Calculated properties

With rVV10, we obtain for V2CAs (P63/mmc) a lattice constant a of 3.137 Å and a lattice constant c of 11.447 Å. When it is measured, a = 3.113 Å (powder, X-ray diffraction). Calculations on Ba3Bi2TeO9 (P-3c1) with r²SCAN+D4 yield a lattice constant a of 6.199 Å and a lattice constant c of 14.762 Å. Measurements on it find a = 6.183, c = 14.864 Å (diffraction). Calculations on rutile TiO2 (P42/mnm) with revTPSS yield a lattice constant a of 4.618 Å and a lattice constant c of 2.960 Å. Experiment gives TiO2 (P42/mnm) a = 4.585, c = 2.953 Å (rutile). With DFT (PBE), we obtain for AlB2-type VB2 (P6/mmm) a lattice constant a of 2.995 Å and a lattice constant c of 3.027 Å. In experiments on VB2 (P6/mmm), a = 2.99, c = 3.054 Å (polycrystal, X-ray diffraction). With revPBE, we obtain for Ba2ZrS4 (I4/mmm) a lattice constant a of 5.033 Å and a lattice constant c of 15.932 Å. As measured, it has a = 4.854, c = 15.911 Å (single crystal, 100 K, single-crystal X-ray diffraction). With AM05, we obtain for CsCl-type TiCo a lattice constant a of 2.931 Å. In the lab, it shows a = 2.986 Å (powder, X-ray diffraction). Calculations on C15 HfCo2 (Fd-3m) with DFT (PBE) yield a lattice constant a of 6.886 Å. As measured, HfCo2 (Fd-3m) has a = 6.896 Å (C15, 298 K). With PBE+D3, we obtain for orthorhombic IrSi a lattice constant a of 5.540 Å, a lattice constant b of 3.207 Å and a lattice constant c of 6.283 Å. In the lab, IrSi (Pnma) shows a = 5.546 Å (powder, on the paper's own axes). Calculations on cubic ScF3 with BEEF-vdW yield a lattice constant a of 4.085 Å. Experimentally, it has a = 4.01 Å (cubic, A-site-vacant perovskite). Calculations on Heusler Pd2MnSn with vdW-DF2 yield a lattice constant a of 6.633 Å. Measurements on it find a = 6.38 Å (L21, 298 K). With B3LYP, we obtain for B1 Li3 O3 (P21/c) a lattice constant a of 3.275 Å, a lattice constant b of 9.152 Å, a lattice constant c of 8.350 Å and a cell angle β of 101.70 degrees. With r²SCANh, we obtain for alpha-Nb2C (Pnma) a lattice constant a of 10.950 Å, a lattice constant b of 3.083 Å and a lattice constant c of 4.967 Å.